Q: What does DFT-PBEsol give for Ge₂SnSiO₈ (Immm, No. 71) (-0.8% isotropic strain within the (010) plane)?
A: The average electron effective mass is 0.27 m_e.

Task: estimate the DFT-PBE result for a sheet of Sb2SeTe2.
Answer: lattice parameter along the a axis 4.229 Å, mean nearest-neighbour distance 2.975 Å, geometric thickness (center to center of the outermost atoms) 7.285 Å, shortest Te–neighbor distance in the first coordination shell 3.007 Å and distance from Te to its farthest first-shell neighbor 3.182 Å

Q: What does PBE+D3(BJ) give for Mo4SSe5Te2 (P3m1) (P3m1 order with 4% unlike pairs)?
A: The V/N is 20 Å^3/atom.

Task: estimate the DFT (r2SCAN) result for Ag₅V₂O₆ (P3̄1m, No. 162).
Answer: magnetization M 0.1 μ_B/atom

Q: What does DFT-PBE give for AlInTe₃ (P6₃/mmc, No. 194) (remark: without LO-TO splitting)?
A: The top zone-centre optical mode is 291 cm-1.

Task: estimate the DFT (r2SCAN) result for Co₆MoTi (P6̄m2, No. 187) (+1.2% isotropic strain within the (0001) plane).
Answer: lattice parameter along the a axis 5.096 Å, lattice constant c 4.028 Å, crystal density 9.119 g/cm^3, mean nearest-neighbour distance 2.462 Å, shortest Mo–neighbor distance in the first coordination shell 2.524 Å and distance from Mo to its farthest first-shell neighbor 2.549 Å

Task: estimate the DFT-PBE result for wilkmanite (Ni3Se4) (C2/m) (+1.5% biaxial strain in the (010) plane).
Answer: lattice parameter along the a axis 12.16 Å, b lattice parameter 3.630 Å, lattice constant c 6.303 Å, crystal density 6.809 g/cm^3, mean nearest-neighbour distance 2.441 Å and shortest Ni–neighbor distance in the first coordination shell 2.400 Å
When Ni3Se4 (C2/m) is measured, a = 12.15 Å (powder, diffraction, on the paper's own axes). When unstrained Ni3Se4 (wilkmanite, C2/m) is measured, the density is 6.96 g/cm³ (X-ray density).

Task: estimate the DFT-PBE result for defect chalcopyrite HgGa2Se4 (I-4).
Answer: calculated Eg (direct) 0.938 eV
Experiment gives it a smallest direct gap of 1.95 eV (thiogallate, 300 K, optical).

Task: estimate the DFT (LDA) result for PbAs₂Nb₂O₉ (I4/mmm, No. 139).
Answer: reciprocal of the direction-averaged inverse hole effective mass 1.932 m_e

Task: estimate the rev-vdW-DF2 result for SiGe (Fm3̄m, No. 225) (remark: doubtful).
Answer: density of electronic states g(E) within roughly 0.4 eV on either side of the Fermi level 0.514 states/eV per atom

Q: What does DFT-PBEsol give for SnSi2Ge3 (P3m1) (-1.5% uniaxial strain along [1-100])?
A: The V/N is 23 Å^3/atom.

Task: estimate the DFT-PBEsol result for TiYKO₄ (P4/nmm, No. 129) (in the KLaTiO₄ lattice).
Answer: mean nearest-neighbour distance 2.062 Å and ⟨d⟩ from the Y site to its 9 NNs 2.522 Å